revPBE predicts that 1T-nickel ditelluride has an average volume per atom of 24 Å³ per atom. In the lab, NiTe2 (P-3m1) shows a volume of 22.94 Å³/atom (diffraction).
r2SCAN+D3 predicts that calcium metagermanate perovskite (space group Pnma, #62) has a shear modulus (isotropic average) of 119 GPa, a Young's modulus of a randomly oriented polycrystal of 299 GPa, an isotropic Poisson's ratio of 0.256, an elastic modulus C11 of 349 GPa, an elastic modulus C12 of 130 GPa and an elastic modulus C13 of 117 GPa. In experiments on it, the shear modulus is 109 GPa (perovskite, isotropic aggregate value).
RPBE predicts that ferroelectric sodium nitrite has a bulk modulus B of 19 GPa. In experiments on it, the bulk modulus is 21.9 GPa (single crystal, X-ray diffraction in a diamond anvil cell).
rVV10 gives NaBH4 (space group P42/nmc) a shear modulus (isotropic average) of 11.8 GPa, a Young's modulus of a randomly oriented polycrystal of 30.4 GPa and an isotropic Poisson's ratio of 0.285.
HISS gives tetragonal LaOCl (space group P4/nmm) (on the r2SCAN structure) a computed min. direct gap of 6.39 eV.
BEEF-vdW predicts that monoclinic gallium telluride has a cell length a of 18.738 Å, a unit-cell parameter b of 4.184 Å, a c of 11.033 Å and a unit cell parameter beta of 107.62 deg. When it is measured, a = 17.404, b = 4.077, c = 10.456 Å (on the paper's own axes).
B3LYP gives alpha-Sb5O7I (on the r2SCAN+rVV10 structure) a computed min. direct gap of 3.99 eV. Experimentally, Sb5O7I (P21/c) has an optical gap of 3.3 eV (2MC, single crystal, 298 K, optical absorption edge).
r2SCAN+rVV10 predicts that InNbO4 (indium niobate) (space group P2/c, #13) has an average volume per atom of 12 Å³ per atom. When it is measured, the volume is 11.96 Å³/atom (diffraction).